- N<sub>2</sub>NaTa (R-3m): GGA-PBEsol volume 12 Å³/atom
- sc As: GGA-PBE volume 20 Å³/atom; vs observed: As (R-3m): volume = 21.30 Å³/atom (4 K, diffraction)
- LiMn<sub>2</sub>Na<sub>13</sub>O<sub>9</sub> (P3): PBE+U volume 14 Å³/atom
- Li4GeCO6 (C2), at 4 GPa: SevenNet-l3i5 (machine-learned potential) volume 10 Å³/atom
- CuAu-ordered AlGaN<sub>2</sub>, (001)-plane biaxial strain: +2%: DFT-LDA volume 11 Å³/atom
- GePd<sub>3</sub>Pt<sub>3</sub>Si<sub>2</sub> (P-62m): GGA-PBE volume 15 Å³/atom
- AlSbO4 (P3121), -3% biaxial strain in the (0001) plane: PBE+D3 volume 14 Å³/atom
- CaSn2ZnO4 (P4mm): r²SCAN+rVV10 volume 15 Å³/atom
- Al<sub>4</sub>IrNiRu<sub>2</sub> (R-3m): PET-OMat-S (machine-learned potential) volume 13 Å³/atom
- Co<sub>8</sub>Fe<sub>3</sub>Pd (P2/m): GGA-PBEsol volume 11 Å³/atom
- AlIn<sub>5</sub>N<sub>6</sub> (P-6m2): PET-OMat-S+D3(BJ) (machine-learned potential) volume 19 Å³/atom
- α-GeTe (R3m): PET-MAD-S 1.6 (machine-learned potential) volume 28 Å³/atom; vs observed: GeTe (Fm-3m): volume = 27.16 Å³/atom (diffraction)
- BaInP<sub>2</sub>Rb (P-4m2): GGA-PBEsol volume 39 Å³/atom
- MgZnTi2O6 (Cm): MACE-MPA-0 (machine-learned potential) volume 12 Å³/atom
- Co<sub>3</sub>Fe<sub>4</sub>Pt (Cmmm), under uniaxial strain of +1% in the [010] direction: EAM (force field) volume 11 Å³/atom
- MoSSe<sub>3</sub>Ti (P3m1): rev-vdW-DF2 volume 20 Å³/atom
- GaSi (Fm-3m): SevenNet-0 (machine-learned potential) volume 18 Å³/atom
- N<sub>2</sub>NbTa (Cm): GGA-PBE volume 11 Å³/atom
- BN (Fmm2), (010)-plane biaxial strain: -1.2%: GFN1-xTB (tight binding) volume 9 Å³/atom; vs observed: unstrained BN (F-43m): volume = 5.91 Å³/atom (diffraction)
- zinc-blende AlP, (110)-plane biaxial strain: +1.2%: GFN1-xTB (tight binding) volume 22 Å³/atom
- C<sub>2</sub>Ge<sub>2</sub>Si<sub>3</sub>Sn (Pmm2): MACE-MPA-0 (machine-learned potential) (remark: doubtful: it relaxed to a cell whose proportions differ from the given one's by over 8%) volume 17 Å³/atom
- GeSi (P6<sub>3</sub>/mmc): DFT-LDA volume 17 Å³/atom
- Ga<sub>3</sub>InSe<sub>4</sub> (P3m1): PBE+D3(BJ) volume 26 Å³/atom
- Ru3Co5 (Pmm2): DFT-LDA volume 11 Å³/atom